Within BLYP, trigonal Al2GaN3 (space group P-3m1, no. 164) is found to have a volume per atom of 9.1 Å^3/atom. kotulskite (PdTe) was studied in PBEsol, where its density of states N(E) averaged over approximately EF ± 0.2 eV equals 0.472 states/eV per atom, its ⟨vF⟩ equals 6.005 10⁵ m/s, its isotropically averaged Drude plasma energy equals 5.912 eV, its intraband plasma frequency ωp (E ∥ c) equals 6.826 eV, its direction-averaged ρλ equals 9.454 10⁻¹⁶ Ω m² and its basal-plane ρλ equals 11.82 10⁻¹⁶ Ω m². cubic NbRuSi (space group F-43m, no. 216) was studied in PBEsol, where its bulk elastic modulus equals 198 GPa. δ-Pd2Al3 (space group P-3m1) was studied in PBEsol, where its crystal density equals 6.183 g cm⁻³, its mean NN distance equals 2.532 Å, its unit cell dimension a equals 4.200 Å, its unit cell dimension c equals 5.164 Å and its average first-shell bond length around the Al site equals 2.743 Å. In experiments on it, the density is 6.132 g/cm³ (X-ray) and a = 4.22, c = 5.15 Å (Ni2Al3 type (D5_13), hexagonal, X-ray diffraction). Within r²SCAN, trigonal Ti2NbCN2 (space group P3m1, no. 156) (with the lattice vectors of Hf2NbCN2) is found to have a density of states N(E) averaged over approximately EF ± 0.2 eV of 0.460 states/eV per atom. Within PBE, wurtzite AlN (space group P63mc) (+1% uniaxial strain along [11-20]) is found to have a direction-averaged hole mass mh (harmonic mean) of 0.653 m_e, a total energy per atom referenced to zero strain of 1.009 meV per atom and an axial stress under uniaxial loading (tensile positive) of 3.115 GPa. c-BN was studied in PBEsol, where its unit cell dimension a equals 3.607 Å, its crystal density equals 3.511 g cm⁻³, its mean NN distance equals 1.562 Å and its mean interatomic distance between nitrogen and its 4 nearest neighbouring atoms equals 1.562 Å. As measured, it has a = 3.616 Å (cubic, 300 K) and a density of 3.49 g/cm³ (zincblende, ceramic, sintered compact). Within r²SCAN, A15 Nb3Ga (space group Pm-3n) is found to have a crystal density of 8.415 g cm⁻³, a mean NN distance of 2.657 Å, a unit cell dimension a of 5.162 Å and a ⟨dNN⟩ (Nb site, 14-fold coordination) of 2.999 Å. Experimentally, Nb3Ga (Pm-3n) has a = 5.171 Å (A15). trigonal NbZr2CN2 (space group P3m1, no. 156) was studied in r²SCAN, where its calculated band gap equals 0.00 eV. Within PBEsol, Nb (uniaxial ε_[110] = -3%, ε⊥ = 0) is found to have a density of states N(E) averaged over approximately EF ± 0.2 eV of 1.428 states/eV per atom, a ⟨vF⟩ of 5.874 10⁵ m/s, an isotropically averaged Drude plasma energy of 9.692 eV, a direction-averaged ρλ of 3.716 10⁻¹⁶ Ω m², a total energy per atom referenced to zero strain of 12.01 meV per atom and an axial stress under uniaxial loading (tensile positive) of -7.285 GPa. As measured, unstrained Nb (Im-3m) has a plasma energy of 7.21 eV (from infrared Drude fit, optical) and a product of resistivity and mean free path of 3.7 10⁻¹⁶ Ω m² (the empirical constant of Goodman and Kuhn). B2 MgLa (space group Pm-3m, no. 221) (+2% uniaxial deformation along [001]) was studied in r²SCAN, where its density of states N(E) averaged over approximately EF ± 0.2 eV equals 1.021 states/eV per atom, its ⟨vF⟩ equals 3.460 10⁵ m/s, its isotropically averaged Drude plasma energy equals 3.582 eV, its basal-plane Drude plasma energy ħω_p equals 3.519 eV, its intraband plasma frequency ωp (E ∥ c) equals 3.705 eV and its direction-averaged ρλ equals 15.68 10⁻¹⁶ Ω m². tetragonal Ru3Ag (space group P4/mmm, no. 123) was studied in PBE (remark: without LO-TO splitting), where its top zone-centre optical mode equals 198 cm-1. Within r²SCAN, cubic YSn3 is found to have an E_f of -0.41 eV per atom. In the lab, it shows a formation enthalpy of -209.2 kJ/mol, or -0.5421 eV/atom (calorimetry). Within PBEsol, trigonal InGaP2 (space group P3m1, no. 156) (+2.4% uniaxial deformation along [0001]) is found to have an average strain perpendicular to the loading direction of -0.493 %. Within PBE+D4, tetragonal B2AsSb (space group P-4m2, no. 115) (+3.6% (001) biaxial strain, out-of-plane dimension fixed) (remark: without LO-TO splitting) is found to have a top zone-centre optical mode of 625 cm-1. Within PBEsol, zinc-blende ZnS (space group F-43m, no. 216) is found to have a volume per atom of 19.2 Å^3/atom. In the lab, it shows a volume of 19.78 Å³/atom (diffraction). rhombohedral RbO3Br (space group R3m, no. 160) (under biaxial strain of +1% in the (0001) plane) was studied in TASK, where its calculated Eg^dir equals 4.906 eV. Within HSE06@PBE, InB3N4 (space group P-43m) (+1.5% biaxial strain in the (001) plane, other dimensions held) is found to have a calculated Eg^dir of 4.493 eV. orthorhombic Si2CSn (space group Fmm2, no. 42) (+1% uniaxial deformation along [001]) was studied in r²SCAN, where its maximum first-shell C–neighbour separation r_max equals 1.920 Å and its average strain perpendicular to the loading direction equals -0.230 %. cubic BaMg3S4 (space group Pm-3m, no. 221) was studied in PET-OMAD-S (machine-learned potential), where its volume per atom equals 22.4 Å^3/atom. Nb4Si2CN (space group P-3m1) was studied in PBEsol (remark: without LO-TO splitting), where its top zone-centre optical mode equals 620 cm-1. Within PBE, hexagonal VB2 (space group P6/mmm, no. 191) (with the lattice vectors of TaB2) is found to have a basal-plane ρλ of 8.338 10⁻¹⁶ Ω m² and an out-of-plane (c-axis) ρλ product of 6.399 10⁻¹⁶ Ω m². Within PBEsol, tetragonal Ta2Si (space group I4/mcm, no. 140) is found to have an electrical resistivity at 300 K of 37.3 μΩ-cm. Experimentally, Ta2Si (I4/mcm) has a resistivity of 124 μΩ cm (C16). Within PBEsol, antifluorite Na2Te is found to have an elastic stiffness c44 of 12.25 GPa, a VRH Poisson's ratio of 0.260, a longitudinal sound speed in the polycrystalline material of 3.434 km/s, an isotropic aggregate VS of 1.957 km/s and a θD from elastic constants of 204.3 K.